Task: estimate the HSE06@PBE result for K4AgAuBiSb (Cm).
Answer: calculated E$_g$ 1.56 eV

Q: What does HSE06 give for CrTi$_3$ZrN$_5$ (110) (I4mm, tetragonal) (8.6 Å film)?
A: The calculated E$_g$ is 0.00 eV.

Task: estimate the PBE result for IrPdSi$_2$ (100) (Pmn2$_1$, orthorhombic) (5.3 Å film).
Answer: calculated E$_g$ 0.00 eV

In the lab, HfTiO4 (orthorhombic, Pbcn) shows an optical gap of 3.42 eV (film, annealed, indirect allowed transition, XPS Hf:Ti 0.38:0.62, optical absorption).
Q: What does PW91 give for HfTiO$_4$ (100) (P2$_1$, monoclinic) (14.6 Å film)?
A: The calculated E$_g$ is 2.30 eV.

Q: What does HSE06@PBE give for LiNH2O3 (P21/c)?
A: The calculated E$_g$ is 4.73 eV.

Task: estimate the LDA result for TiGeO4 (P63mc).
Answer: calculated E$_g$ 4.31 eV

In the lab, bulk Si3N4 (amorphous) shows a band gap of 5.0 eV (298 K).
Task: estimate the HSE06@PBE result for the (0001) surface of beta-Si3N4 (P63/m) (4.4 Å film).
Answer: calculated E$_g$ 2.61 eV

Q: What does PBE+D3(BJ) give for a 2D form of CaCdI$_4$ (P2/m, monoclinic) (3 layers)?
A: The calculated E$_g$ is 2.37 eV.

Q: What does PBEsol give for a (100) film of LaZnSbO (about 8 Å thick (on the ordered crystal's own axes), with P for the outermost Sb)?
A: The calculated E$_g$ is 0.60 eV.

Task: estimate the LDA result for a 2D form of In$_2$SbI (P6$_3$mc, hexagonal) (3 layers).
Answer: calculated E$_g$ 0.22 eV

Q: What does HSE06@PBE give for SnSiO$_4$ (I4$_1$md, tetragonal)?
A: The calculated E$_g$ is 3.96 eV.

Task: estimate the LDA result for TiAg (100) (P4/nmm, tetragonal) (7.1 Å film).
Answer: calculated E$_g$ 0.00 eV

Experiment gives In2O3 (R-3c) an optical gap of 3.7 eV (corundum (α)).
Q: What does HSE06@PBE give for rhombohedral In$_2$O$_3$?
A: The calculated E$_g$ is 2.64 eV.

Experiment gives Si (Fd-3m) a band gap of 1.1 eV (diamond structure, 0 K).
Q: What does GFN1-xTB (tight binding) give for diamond cubic Si?
A: The calculated E$_g$ is 0.59 eV.

When GeSe (Pnma) is measured, the band gap is 1.08 eV (powder, optical reflectance).
Task: estimate the LDA (VWN) result for GeSe (I4/mmm, tetragonal).
Answer: calculated E$_g$ 0.00 eV

In experiments on bulk InN (P63mc), the band gap is 0.69 eV.
Task: estimate the HSE06 result for w-InN (10$\bar{1}$0) (12.2 Å film).
Answer: calculated E$_g$ 0.93 eV